Simulation summary

Sc4SbS3 (space group P63/mmc, #194); r²SCAN; K0 95 GPa
Ag2CuSbTe4 (space group I-42m, #121); r²SCAN; K0 46 GPa
BiTeI (space group P3m1, #156); r²SCAN+D4; K0 18 GPa; vs expt.: bulk modulus = 20.5 GPa (third-order Birch-Murnaghan fit)
pucherite (BiVO4); r²SCAN; K0 89 GPa; vs expt.: BiVO4 (C2/c): bulk modulus = 150 GPa
CoNi2B (space group Pnma, #62); r²SCAN; K0 239 GPa
Y4AsTe3 (space group Cmmm); r²SCAN+rVV10; K0 69 GPa
Cu2SiTe3 (space group Cc); r²SCAN; K0 58 GPa
Heusler Ni2NbGa (space group Fm-3m, #225); r²SCAN; K0 203 GPa
SmMn2O5 mullite; r²SCAN; K0 178 GPa
Y2WO6 (space group P2/c, #13); r²SCAN; K0 165 GPa
Ti6Zn5In (space group P4/mmm, #123); r²SCAN; K0 121 GPa
CdAlBiTe (space group R3m, #160); r²SCAN; K0 42 GPa
Hf3ZrBN3 (space group R3m, #160); r²SCAN; K0 242 GPa
chalcopyrite CuAlTe2; r²SCAN; K0 56 GPa
Ta4GaC2 (space group Cmcm); r²SCAN; K0 250 GPa
Zr2PtSi2 (space group C2/m, #12); r²SCAN; K0 170 GPa